DFT results

| crystal | space group | system | method | result | lab value |
|---|---|---|---|---|---|
| Ca<sub>3</sub>Pb<sub>4</sub>Hg<sub>3</sub>S<sub>10</sub> | Pm | - | r2SCAN | calculated E<sub>gap</sub> 1.48 eV | - |
| LiSi | I4<sub>1</sub>/a | - | r2SCAN | mass density 1.87 g/cc; formation energy ΔE<sub>cp</sub> relative to the most competing phases -8 meV/atom; atomization energy per atom 3.33 eV atom⁻¹; electronic DOS g(E<sub>F</sub>) 0.01 per eV per atom | density = 1.852 g/cm³ |
| CaCO<sub>3</sub> | Pnma | - | r2SCAN | mass density 2.68 g/cc; formation energy ΔE<sub>cp</sub> relative to the most competing phases 13 meV/atom; atomization energy per atom 6.06 eV atom⁻¹ | density = 2.947 g/cm³ (aragonite, measured specific gravity); CaCO3 (R-3c): cohesive energy = 2850 kJ/mol (standard enthalpy of atomization) |
| GeTa<sub>2</sub>O<sub>7</sub> | F222 | - | PBE | cell volume per atom 15.3 A^3/atom | - |
| Sr3Ir4Zn8 | I4/mmm | - | r²SCAN+rVV10 | bulk elastic modulus 83 GPa | - |
| ordered PbBr<sub>0.5</sub>Cl<sub>1.5</sub> | Pmn2<sub>1</sub> | - | r²SCAN+rVV10 | cell volume per atom 26.5 A^3/atom | - |
| Ra<sub>2</sub>TeF<sub>2</sub> | P-3m1 | - | r²SCANh | calculated minimum direct band gap 2.77 eV; mass density 6.50 g/cc; formation energy ΔE<sub>cp</sub> relative to the most competing phases 86 meV/atom | - |
| Tl<sub>2</sub>TaF<sub>6</sub> | F-43m | - | r2SCAN | maximum local moment m<sub>max</sub> 0.14 μ_B; μ<sub>0M</sub> 0.04 T; absolute value of the spin polarization at E<sub>F</sub> 99 %; min(E<sub>non</sub>-FM) − E<sub>FM</sub> 27 meV per magnetic atom | - |
| TlMnPO4 | Pna2_1 | - | r²SCAN+U | ΔE<sub>f</sub> -2.18 eV atom⁻¹ | - |
| FeCoPt<sub>2</sub> | Pmmn | - | r²SCAN+rVV10 | maximum local moment m<sub>max</sub> 3.28 μ_B; μ<sub>0M</sub> 1.25 T; absolute value of the spin polarization at E<sub>F</sub> 20 %; min(E<sub>non</sub>-FM) − E<sub>FM</sub> 30 meV per magnetic atom | - |
| Rb<sub>2</sub>MnCl<sub>6</sub> | Fm-3m | - | r²SCAN+U+rVV10 fit to orders | magnon bandwidth from energy mapping 2 meV; Curie-Weiss temperature from energy mapping -21 K; spin-wave velocity (total-energy mapping) 1.8 km s⁻¹ | Curie-Weiss temperature = -26 K (K2PtCl6 type) |
| Li<sub>7</sub>CuGa<sub>2</sub> | Imma | - | PBE | ΔE<sub>f</sub> -0.16 eV atom⁻¹ | - |
| Na6O(SO3)(SO4) | P3m1 | - | r2SCAN | net magnetic moment μ 0.00 Bohr magnetons per atom | - |
| Li<sub>4</sub>Ga<sub>3</sub>H<sub>12</sub>(BH<sub>4</sub>) | P2 | - | r2SCAN | mass density 1.58 g/cc; formation energy ΔE<sub>cp</sub> relative to the most competing phases 22 meV/atom; atomization energy per atom 2.63 eV atom⁻¹ | - |
| AgAuBr4 | P21/c | - | rev-vdW-DF2 | mass density 6.23 g/cc; formation energy ΔE<sub>cp</sub> relative to the most competing phases 50 meV/atom | - |
| Cs<sub>2</sub>Be<sub>2</sub>(SO<sub>4</sub>)<sub>3</sub> | Imm2 | - | r2SCAN | clamped-ion permittivity ε<sub>∞</sub> computed with the r2SCAN functional 2.18 | - |
| LaGa<sub>6</sub> | P4/nbm | - | r2SCAN | net magnetic moment μ 0.00 Bohr magnetons per atom | - |
| LiCaBi | P-62m | - | PBE | ΔE<sub>f</sub> -0.82 eV atom⁻¹ | - |
| MnTeO<sub>3</sub> | P6<sub>3</sub>mc | - | r²SCAN+U | formation energy ΔE<sub>cp</sub> relative to the most competing phases 49 meV/atom | - |
| (PH<sub>4</sub>)(HF<sub>2</sub>) | P-42<sub>1</sub>m | compare: mixture | PBE | equilibrium volume V<sub>0</sub> (GGA-PBE) 9.95 A^3/atom; formation energy (DFT-PBE) -0.803 eV atom⁻¹ | - |
| Nb<sub>4</sub>Co<sub>8</sub>Al<sub>3</sub>Si | I4/mmm | - | r2SCAN | ΔE<sub>f</sub> -0.46 eV atom⁻¹ | - |
| Mn<sub>4</sub>P<sub>2</sub>Se | Pmmn | - | r2SCAN | cell volume per atom 20.1 A^3/atom | - |
| RhAsTe | Pmn21 | - | r²SCAN+rVV10 | formation energy ΔE<sub>cp</sub> relative to the most competing phases 28 meV/atom; electronic DOS g(E<sub>F</sub>) 0.08 per eV per atom | - |
| Cs<sub>2</sub>KBiBr<sub>6</sub> | I4/m | gap: HSE06, wavelength: 805, thickness: 500 | PBE with spin-orbit coupling, by independent particles and with the shift to HSE06's gap, at long wavelengths | static refractive index (independent-particle approximation with spin-orbit coupling) 1.93; static birefringence Δn (IPA, with SOC) 0.010 | - |
| Ba2H3I | P-3m1 | - | HSE06 | cell volume per atom 23.7 A^3/atom | - |
| Zr<sub>3</sub>N<sub>4</sub> | P6<sub>3</sub>/m | - | PBE | cell volume per atom 15.1 A^3/atom | Zr3N4 (I-43d): volume = 10.94 Å³/atom (diffraction) |
| La<sub>2</sub>NiMnO<sub>6</sub> | C2/m | - | r²SCAN+U | calculated minimum direct band gap 2.38 eV | - |
| CaV<sub>2</sub>O<sub>6</sub> | C2/m | - | r2SCAN | shear modulus 29 GPa; Young's modulus 68 GPa | - |
| LiBaSb | P6<sub>3</sub>/mmc | - | HSEsol | ΔE<sub>f</sub> -1.11 eV atom⁻¹ | - |
| CaMn<sub>2</sub>O<sub>4</sub> | Ama2 | - | r²SCAN+U+rVV10 | mass density 4.75 g/cc; formation energy ΔE<sub>cp</sub> relative to the most competing phases 28 meV/atom | CaMn2O4 (marokite, Pbcm): density = 4.64 g/cm³ (single crystal) |
| CeReFeB<sub>6</sub> | Pmmm | - | r2SCAN | shear modulus 182 GPa; Young's modulus 437 GPa | - |
| Y<sub>2</sub>TcOs<sub>3</sub> | P6<sub>3</sub>/mmc | - | r2SCAN | cell volume per atom 18.0 A^3/atom | - |